DFT results

Q: What does B3LYP give for carbon diselenide (space group P4_2/mnm) (at 1.5 gigapascals)?
A: The calculated smallest valence-to-conduction band gap at the same k-point is 3.108 eV.

Task: estimate the HSE06 result for chalcopyrite silver indium selenide (space group I-42d) (ε_[001] = +1.6%, uniaxial).
Answer: calculated smallest valence-to-conduction band gap at the same k-point 0.990 eV, median optical transition energy 5.428 eV, strain energy E_s 0.562 meV/atom and uniaxial stress (tension positive) 0.402 GPa
In the lab, unstrained AgInSe2 (chalcopyrite, I-42d) shows a band gap of 1.24 eV (300 K).

Q: What does HSE06 give for In2Al3N4P (space group I-4m2) (on the lattice of Ga2Al3N4P) (remark: doubtful)?
A: The calculated smallest valence-to-conduction band gap at the same k-point is 1.016 eV.

Q: What does HISS give for C4H7I2NS2 (space group Cc)?
A: The calculated smallest valence-to-conduction band gap at the same k-point is 3.654 eV and the directionally averaged hole effective mass (harmonic mean) is 3.463 mₑ.

Task: estimate the HSE06+D3(BJ) result for C2H7N3S2 (space group P-1) (at 3 GPa) (remark: doubtful: the cell may not be fully relaxed).
Answer: calculated smallest valence-to-conduction band gap at the same k-point 2.342 eV

Q: What does PBEsol give for Y2ScAlN4 (space group C2/m) (ε_[010] = +2%, uniaxial)?
A: The calculated smallest valence-to-conduction band gap at the same k-point is 1.209 eV.

Task: estimate the r²SCAN result for defect chalcopyrite mercury gallium selenide (space group I-4) (ε_[001] = +1%, uniaxial).
Answer: calculated smallest valence-to-conduction band gap at the same k-point 1.379 eV
In experiments on unstrained HgGa2Se4 (thiogallate, I-4), the smallest direct gap is 1.95 eV (300 K, optical).

Task: estimate the r²SCAN result for HfTiGe2O8 (space group I-4) ((001)-plane biaxial strain: +1.6%, cell clamped out of plane).
Answer: calculated smallest valence-to-conduction band gap at the same k-point 2.904 eV

Q: What does HSE06 give for Sr2AuSb (space group Fm-3m)?
A: The calculated smallest valence-to-conduction band gap at the same k-point is 0.952 eV.

Task: estimate the r²SCAN result for MgCu2SiS4 (space group Pmn21) (+1.5% biaxial strain in the (100) plane, other dimensions held).
Answer: calculated smallest valence-to-conduction band gap at the same k-point 2.086 eV
Experimentally, unstrained MgCu2SiS4 (orthorhombic, Pmn21) has a band gap of 3.2 eV.

Task: estimate the HSE06 result for Pb3ZnS4 (space group Pmm2).
Answer: calculated smallest valence-to-conduction band gap at the same k-point 1.089 eV

Q: What does AM05 give for ordered In0.4Ga0.6P (space group Imm2) ((100) in-plane biaxial strain of +1.6%)?
A: The calculated smallest valence-to-conduction band gap at the same k-point is 0.777 eV.
Experimentally, In0.4Ga0.6P (alloy, F-43m) has an optical gap of 1.85 eV (approximate, 3.5-4 nm film made by ion implantation on GaP(111), optical absorption).

Q: What does HSE06@PBE give for hafnium tetrachloride (space group P2/c) ((001)-plane biaxial strain: +2%, cell clamped out of plane)?
A: The calculated smallest valence-to-conduction band gap at the same k-point is 5.521 eV.

Q: What does DD-r2SCANH give for wurtzite gallium phosphide (space group P6_3mc) (+2.25% shear, axes [1-100] and [11-20])?
A: The calculated smallest valence-to-conduction band gap at the same k-point is 2.132 eV.
When GaP (P63mc) is measured, the band gap is 2.19 eV (nanostructure, film, 10 K, photoluminescence excitation).

Q: What does HSE06 give for Cu2Ga4S6IBr (space group P1) (at 6 gigapascals)?
A: The calculated smallest valence-to-conduction band gap at the same k-point is 2.411 eV.

Task: estimate the rVV10 result for C4O6 (space group P2_1/c).
Answer: calculated smallest valence-to-conduction band gap at the same k-point 3.323 eV